Simulation summary

formula, space group, case, expt., method, calculated band gap [eV]
Cu3Au-type SnNi3, -, "+1.6% uniaxial strain along [001], other dimensions held", "unstrained SnNi3 (P63/mmc): band gap = 0 eV (a metal, no gap)", WC, 0.0
GaInS2Se, Cm, +0.75% biaxial strain in the (001) plane, -, DD-RSH-CAM, 1.8
GeC, R-3m, "+3% biaxial strain in the (10-10) plane, other dimensions held", -, OFR2, 0.4
Ag2BeGeTe3Se, P1, -, -, r²SCAN, 0.7
Ni3Au3Pd2, C222, -, -, HSE06, 0.0
Sc3RbK2Te6, Cm, -, -, WC, 0.9
Pb2ZnCdSb4, I-4, -, -, MS0, 0.0
Zr3V3C2N4, P3m1, -, -, HSE06, 0.0
InCrBi2O6, R3, -, -, B3PW91, 3.4
InZnY2, P4/mmm, -1.2% uniaxial strain along [001], -, PBEsol+SOC, 0.0
Al3InSb2As2, R3m, -, -, HSE06, 0.9
In6PSb5, C222, at 2 GPa, -, optPBE-vdW, 0.0
ZrHf2S4Te2, P3m1, -, -, optB88-vdW, 0.0
GaYCO, R-3m, -3% uniaxial strain along [1-100], -, HSE06, 1.3
Al3N2P, I-4m2, on the lattice of Ga3N2P, -, HSE06, 0.7
AuLaSrS3, Cmcm, on the lattice of SrYAuS3, -, PBEsol, 1.5